Simulation summary

Calculations on Cs2P2Pd in Cmcm with DD-r²SCANH with spin-orbit coupling yield an excess of the least direct gap over the band gap by DD-r2SCANH of 0.24 eV.
With HSE06+D3, we obtain for tin diselenide in Pmc2_1 a net moment of 0.00 μB per atom.
With r²SCAN+D4, we obtain for B21CdN21 in P-6 an energy of formation of -1.33 eV per atom.
With r²SCAN+rVV10, we obtain for BaLi2S2 in I4/mmm a density of 3.57 g/cm³, an energy above competing phases of 14 meV/atom and a cohesive energy of 4.20 eV/atom.
With r²SCAN, we obtain for PS3Y3 in Pm-3m a net moment of 0.00 μB per atom.
Calculations on CeFN in P4/nmm with r²SCAN+rVV10 yield a net moment of 0.00 μB per atom.
Calculations on K2P2O5F2 in C2/c with r²SCAN+rVV10 yield a static permittivity of 4.3.
Calculations on B2K2O7Sb2 in P-3m1 with HSE06 yield a computed band gap of 3.86 eV.
Calculations on AgNO3·H2O in P1 with r²SCAN+D4 yield a hole mass in the lightest direction of 1.14 mₑ, a holes' distance to the next band at their edge of 0.03 eV and a mean hole mass within the layers of 1.38 mₑ.
Calculations on SmAg2In in Fm-3m with r²SCAN (remark: 4f moments left out) yield a net moment of 0.00 μB per atom.
With r²SCAN+rVV10, we obtain for Bi2Ca2Sr in P-3m1 a density of 5.18 g/cm³, an energy above competing phases of -13 meV/atom and a cohesive energy of 3.38 eV/atom.
Calculations on GaLiO4Zn2 in Pc with r²SCAN, averaged at 300 K yield a mean hole mass of 2.64 mₑ.
Calculations on CuReO3F2 in P21/m with r²SCAN yield a volume of 13.0 Å³ per atom.
Calculations on KTaWN4 in I-4 (temperature: 300, bands: hse06, carriers: holes, doping: 19) with r²SCAN's bands fitted to HSE06's (with spin-orbit coupling) yield a band gap of the bands used, in HSE06 with spin-orbit coupling of 2.65 eV.
Calculations on BiNa2Rb in Pmmn with HSE06 yield a computed least direct gap of 0.30 eV.
Calculations on I8SnSr3 in R-3m with r²SCAN+rVV10 yield a volume of 44.1 Å³ per atom.
Calculations on AlH12InLa2 in R-3 (temperature: 300, bands: hse06, carriers: holes, doping: 19) with AMSET without the carriers' screening of phonons (r²SCAN's bands fitted to HSE06's, with spin-orbit coupling) yield a rate at which polar phonons scatter holes in the pure crystal at 300 K of 18.7 per ps.
Calculations on AgLaY in Pnma with r²SCAN yield a density of 6.29 g/cm³, an energy above competing phases of 53 meV/atom, a cohesive energy of 3.80 eV/atom and a states at Fermi level of 1.00 per eV per atom.
With r²SCAN, we obtain for palladium sulfide in P4_2/mmc a volume of 18.9 Å³ per atom. When PdS (P42/m) is measured, the volume is 17.08 Å³/atom (diffraction).
With r²SCAN, we obtain for Mg2O6TeZn in Ibca a computed least direct gap of 2.20 eV.
With r²SCAN, we obtain for Au2BiSc in P4/mmm a net moment of 0.00 μB per atom.
Calculations on C8Ho3Nb4Sc in R-3m with r²SCAN yield a volume of 12.8 Å³ per atom.
With r²SCAN+rVV10, we obtain for CdCsLuSeTe2 in Cmcm a volume of 33.7 Å³ per atom.
With r²SCAN, we obtain for BO3Tl in R-3c a bulk modulus of 142 GPa.